First-principles data

chalcopyrite AgFeSe₂ / r2SCAN-L / unit-cell parameter a 5.941 angstrom / lattice parameter c 11.027 angstrom
copper nitride (#221) / r2SCAN+rVV10 / unit-cell parameter a 3.775 angstrom [lab value: a = 3.807 Å (ReO3 type)]
spinel cadmium chromite (#227) / B3LYP / unit-cell parameter a 8.679 angstrom [lab value: a = 8.567 Å (spinel)]
Re4Si7 (Cm) / r2SCAN+D3 / unit-cell parameter a 23.038 angstrom / lattice parameter b 3.127 angstrom / lattice parameter c 8.258 angstrom / lattice angle β 92.73 degrees
Heusler AlPd₂Zr (#225) / r2SCAN meta-GGA / unit-cell parameter a 6.432 angstrom [lab value: a = 6.39 Å (L2_1, polycrystal, powder XRD Rietveld)]
thallium bismuth telluride (#166) / DFT (PBE) / unit-cell parameter a 4.584 angstrom / lattice parameter c 23.939 angstrom [lab value: a = 4.526, c = 23.116 Å (CsCl2I type)]
LuAu2 (I4/mmm) / BEEF-vdW / unit-cell parameter a 3.713 angstrom / lattice parameter c 9.090 angstrom [lab value: a = 3.623, c = 8.875 Å (MoSi2 type)]
tetragonal ADA (ammonium dihydrogen arsenate) / HSE06 hybrid DFT / unit-cell parameter a 7.496 angstrom / lattice parameter c 8.291 angstrom [lab value: a = 7.679, c = 7.715 Å (tetragonal, paraelectric, 216 K)]
monoclinic potassium chlorate / r2SCAN meta-GGA / unit-cell parameter a 4.654 angstrom / lattice parameter b 5.564 angstrom / lattice parameter c 6.909 angstrom / lattice angle β 108.06 degrees [lab value: a = 4.657, b = 5.591, c = 7.099 Å (single crystal, single-crystal X-ray diffraction, on the paper's own axes)]
pyrite-type MnTe2 (Pa-3) / vdW-DF2 / unit-cell parameter a 7.146 angstrom [lab value: a = 6.943 Å]
CsCu₂I₃ (#63) / PBE0 / unit-cell parameter a 11.174 angstrom / lattice parameter b 14.071 angstrom / lattice parameter c 5.786 angstrom [lab value: a = 10.548, b = 13.172, c = 6.097 Å (diffraction, on the paper's own axes)]
barite-type potassium perchlorate / HSE06+D3 / unit-cell parameter a 8.711 angstrom / lattice parameter b 5.642 angstrom / lattice parameter c 7.195 angstrom [lab value: a = 8.768, b = 5.624, c = 7.204 Å (120 K, diffraction, on the paper's own axes)]
Ba₃ClO₁₀P₃ (#29) / PBE+D3 / unit-cell parameter a 14.266 angstrom / lattice parameter b 5.596 angstrom / lattice parameter c 14.232 angstrom [lab value: a = 14.277, b = 5.597, c = 14.159 Å (293 K, diffraction, on the paper's own axes)]
Ba₃P₄S₁₆Tb₂ (#60) / BLYP / unit-cell parameter a 19.983 angstrom / lattice parameter b 10.683 angstrom / lattice parameter c 13.121 angstrom [lab value: a = 19.113, b = 10.261, c = 12.616 Å (293 K, diffraction, on the paper's own axes)]
CsCl-type RuZr / vdW-DF2 / unit-cell parameter a 3.340 angstrom [lab value: a = 3.25 Å (CsCl type)]
B₄Mn₃ (#71) / DFT-LDA / unit-cell parameter a 2.905 angstrom / lattice parameter b 2.891 angstrom / lattice parameter c 12.452 angstrom [lab value: a = 2.96, b = 3.032, c = 12.86 Å (diffraction, on the paper's own axes)]
sodium peroxide (#189) / DFT (PBEsol) / unit-cell parameter a 6.205 angstrom / lattice parameter c 4.443 angstrom [lab value: a = 6.22, c = 4.47 Å (hexagonal)]
tetragonal TlInSe2 (I4/mcm) / DFT (PBEsol) / unit-cell parameter a 7.986 angstrom / lattice parameter c 6.812 angstrom [lab value: a = 8.075, c = 6.847 Å (diffraction)]
cesium silver bismuth chloride double perovskite / r2SCAN0 / unit-cell parameter a 10.804 angstrom [lab value: a = 10.751 Å (single crystal, 293 K, single-crystal X-ray diffraction)]
cubic perovskite barium titanate / revPBE+D3 / unit-cell parameter a 3.994 angstrom [lab value: a = 3.996 Å (cubic perovskite)]
B₃Ca₅FO₉ (#8) / DFT (PBE) / unit-cell parameter a 8.186 angstrom / lattice parameter b 16.214 angstrom / lattice parameter c 3.569 angstrom / lattice angle β 100.76 degrees [lab value: a = 8.129, b = 16.051, c = 3.539 Å (diffraction structure determination, on the paper's own axes)]
Cr5B3 (I4/mcm) / PBE+D3 / unit-cell parameter a 5.388 angstrom / lattice parameter c 9.859 angstrom [lab value: a = 5.46 Å (Cr5B3 type)]
Ca₃Cr₂O₁₂Si₃ (#230) / MS2 / unit-cell parameter a 12.001 angstrom [lab value: a = 11.97 Å (uvarovite)]
L12 PdCu3 (Pm-3m) / r2SCAN meta-GGA / unit-cell parameter a 3.673 angstrom [lab value: a = 3.662 Å (α', ordered Cu3Au type)]